{"compound": "orthorhombic IrAlO4", "space_group": "#65", "method": "PBEsol", "cell volume per atom [Å³/atom]": 9.9}
{"compound": "tetragonal Nb3VRh4", "space_group": "#139", "method": "PET-OMat-S (machine-learned potential)", "cell volume per atom [Å³/atom]": 15.5}
{"compound": "β-MoNi4", "method": "LDA", "cell volume per atom [Å³/atom]": 10.9, "expt.": "volume 11.66 Å³/atom (diffraction)"}
{"compound": "Ag2TaNbO6", "space_group": "R3", "method": "MACE-MPA-0 (machine-learned potential)", "Voigt–Reuss–Hill shear modulus [GPa]": 39.14, "modulus of elasticity (Hill average) [GPa]": 106.2, "c11 [GPa]": 201.9, "c12 [GPa]": 103.2, "c13 [GPa]": 82.65, "c33 [GPa]": 176.9}